Calculated properties

baddeleyite-type TiO2 in P21/c, +1.5% biaxial strain in the (001) plane
functional: HSE
computed smallest valence-to-conduction band gap at the same k-point: 4.053 eV
E_strained − E_unstrained: 4.540 meV per atom
mean in-plane stress (negative in compression): 3.608 GPa
experiment: unstrained TiO2 (anatase, I41/amd): smallest direct gap 3.5 eV

B2NP in #156, +2% (10-10) biaxial strain
functional: HSEsol
computed smallest valence-to-conduction band gap at the same k-point: 1.519 eV
E_strained − E_unstrained: 12.99 meV per atom
mean in-plane stress (negative in compression): 11.87 GPa

TlGaSSe in C2/m, +3% uniaxial strain along [100], other dimensions held
functional: rVV10
computed smallest valence-to-conduction band gap at the same k-point: 0.411 eV

RbScO2 in #194
functional: HSE
computed smallest valence-to-conduction band gap at the same k-point: 5.557 eV

KBiSe2 in R3m, at 3 GPa
functional: HSE
computed smallest valence-to-conduction band gap at the same k-point: 2.047 eV
experiment: KBiSe2 (alloy, Fm-3m) at ambient pressure: band gap 0.84 eV (diffuse reflectance)

tetragonal AgO
functional: HSE
computed smallest valence-to-conduction band gap at the same k-point: 1.108 eV

In3AlP4 in Pmm2, on the lattice of In3AlAs4
functional: HSE
computed smallest valence-to-conduction band gap at the same k-point: 1.265 eV
experiment: In3AlP4 (alloy, P63mc): band gap 2.05 eV (nanostructure, 300 K, cathodoluminescence)

La4Se3O4 in #38, -2.4% (010) biaxial strain
functional: DFT-LDA
computed smallest valence-to-conduction band gap at the same k-point: 1.022 eV
experiment: unstrained La4Se3O4 (Amm2): band gap 1.89 eV (diffuse reflectance)